First-principles data

compound & space group & expt. & method & bulk elastic modulus [GPa] \\
\hline
monoclinic ordered GeSe$_{0.2}$S$_{0.8}$ & No. 12 & - & r2SCAN & 54 \\
cubic LiSm$_{4}$Ni & No. 216 & - & r2SCAN & 41 \\
monoclinic PbZn(BO$_{3}$)$_{2}$ & No. 14 & - & r2SCAN+rVV10 & 151 \\
monoclinic BeGa$_{2}$O$_{4}$ & No. 9 & - & r2SCAN & 147 \\
triclinic In$_{2}$Mo$_{5}$O$_{10}$ & No. 2 & - & r2SCAN & 174 \\
monoclinic SrFeGe$_{2}$ & No. 11 & - & r2SCAN & 63 \\
cubic CaCu$_{4}$Au$_{3}$O$_{12}$ & No. 204 & - & r2SCAN & 185 \\
tetragonal BaCu$_{9}$Al$_{2}$ & No. 141 & - & r2SCAN & 95 \\
rhombohedral Lu$_{7}$ScHf$_{6}$N$_{14}$ & No. 148 & - & r2SCAN & 229 \\
TiIrGe & F-43m & - & r2SCAN & 175 \\
triclinic NaSr$_{4}$GdYAl(BO$_{3}$)$_{6}$ & No. 1 & - & r2SCAN & 89 \\
cubic ZnO & No. 216 & ZnO (wurtzite (B4), P63mc): bulk modulus 144 GPa (ultrasonic pulse technique) & r2SCAN & 150 \\
hexagonal Nb$_{2}$MnAl$_{3}$ & No. 194 & - & r2SCAN & 147 \\
monoclinic Y$_{3}$RhC$_{4}$ & No. 12 & - & r2SCAN+rVV10 & 122 \\
MgSb6 & C2/m & - & r2SCAN+rVV10 & 18 \\
hexagonal GaAl$_{6}$Sb$_{7}$ & No. 173 & - & r2SCAN+rVV10 & 57 \\
rhombohedral Ba$_{4}$La$_{3}$H$_{17}$ & No. 148 & - & r2SCAN+rVV10 & 40 \\
orthorhombic Sc$_{7}$HfV$_{7}$O$_{28}$(CO$_{4}$) & No. 42 & - & r2SCAN & 165 \\
rhombohedral Zn$_{11}$Fe$_{6}$Ti$_{6}$O$_{32}$ & No. 146 & - & r2SCAN+U & 171 \\
orthorhombic Th$_{2}$ZrN$_{4}$ & No. 55 & - & r2SCAN & 185 \\
tetragonal Ba$_{4}$In$_{2}$Te$_{2}$S$_{5}$ & No. 127 & - & r2SCAN+rVV10 & 39 \\
tetragonal Li$_{2}$Ba$_{3}$B$_{12}$Se$_{3}$ & No. 115 & - & r2SCAN & 64 \\
orthorhombic W$_{7}$Ni$_{8}$Pd$_{9}$ & No. 47 & - & r2SCAN & 254 \\
tetragonal Th$_{2}$CAs & No. 122 & - & r2SCAN+rVV10 & 109 \\
rhombohedral KSc$_{3}$O$_{4}$ & No. 166 & - & r2SCAN & 138 \\
monoclinic Zr$_{4}$N$_{5}$H & No. 8 & - & PBEsol & 199 \\
cubic Mn$_{2}$In$_{2}$O$_{7}$ & No. 227 & bulk modulus 240 GPa (powder, high-pressure X-ray diffraction) & r2SCAN & 224 \\
tetragonal Fe$_{7}$Ni$_{16}$B$_{6}$ & No. 139 & - & r2SCAN & 223 \\
orthorhombic ordered MgW$_{0.5}$Mo$_{0.5}$N$_{2}$ & No. 57 & - & r2SCAN & 270 \\
orthorhombic TaPd$_{2}$ & No. 71 & - & r2SCAN & 225 \\
cubic ZrGe & No. 225 & - & PBEsol & 120 \\
Cu2CdO4 & I41/a & - & r2SCAN+U+rVV10 & 155 \\